Computed values

## ZrSiC2 [Pmn21, orthorhombic]
PET-OMAD-S (machine-learned potential) results
volume: 11.5 Å³/atom

## Nb3N2 [R-3c, rhombohedral]
DFT-LDA results
volume: 12.2 Å³/atom

## 1T-HfSe2 [P-3m1], +0.75% biaxial strain in the (0001) plane
DFT-LDA results
volume: 23.4 Å³/atom

## K2LiIrBr6 [P-3m1, trigonal]
r²SCAN results
volume: 29.9 Å³/atom

## NbS2IBr [P-1, triclinic]
r2SCAN+D3(BJ) results
volume: 26.6 Å³/atom

## 2H-WSe2 [P63/mmc]
GFN1-xTB (tight binding) results
remark: doubtful: it relaxed to a cell whose proportions differ from the given one's by over 8%
volume: 18.8 Å³/atom
experimental value: volume = 20.15 Å³/atom (diffraction)

## Ge4RuP4 [P1, triclinic], +1.5% biaxial strain in the (001) plane
r²SCAN results
volume: 18.5 Å³/atom

## Cs2ZnH4 [I4/mmm]
r²SCAN results
volume: 18.4 Å³/atom

## zinc-blende GaSb [F-43m], +2% biaxial strain in the (001) plane
GGA-PBEsol results
volume: 29.1 Å³/atom

## Ga3PSb2 [P3m1, trigonal], at 1 GPa
GGA-PBEsol results
volume: 25.2 Å³/atom

## CaMg5As4 [P-3m1, trigonal]
r2SCAN-L results
volume: 21.9 Å³/atom

## H-phase Ti2AlN, +1% uniaxial strain along [1-100]
MACE-MPA-0 (machine-learned potential) results
volume: 13.3 Å³/atom

## PdNi2AgSn2 [Cmmm, orthorhombic], +2.4% biaxial strain in the (100) plane
r²SCAN results
volume: 18.2 Å³/atom

## ScCa2BiO6 [R3, rhombohedral]
r²SCAN results
volume: 13.2 Å³/atom

## ordered ZnS0.25Te0.75 [Amm2, orthorhombic]
PET-OMAD-S (machine-learned potential) results
volume: 25.7 Å³/atom

## CaY2F8 [C2/m, monoclinic]
SCAN+rVV10 results
remark: doubtful: it relaxed to a cell whose proportions differ from the given one's by over 8%
volume: 14.8 Å³/atom

## Ba2ErPO6 [Fm-3m, cubic]
MACE-MPA-0 (machine-learned potential) results
volume: 13.0 Å³/atom

## Mg3HgS2Te2 [P3m1, trigonal]
OFR2 results
volume: 27.7 Å³/atom

## CsKRbLaI6 [R3, rhombohedral]
mBEEF results
volume: 55.9 Å³/atom

## Sn2Si3Ge3 [Pm], -1% uniaxial strain along [001]
DFT-LDA results
volume: 23.9 Å³/atom

## BaCuO2 (barium cuprate) [Cmcm, orthorhombic]
r2SCAN+D3(BJ) results
volume: 16.0 Å³/atom

## CuCd2InSe4 [Cm, monoclinic]
DFT-LDA results
volume: 25.5 Å³/atom

## Nb5Cu [Cmmm, orthorhombic]
DFT-LDA results
volume: 16.2 Å³/atom

## Ba6AlGaO10 [I-42m, tetragonal]
HSE results
volume: 17.0 Å³/atom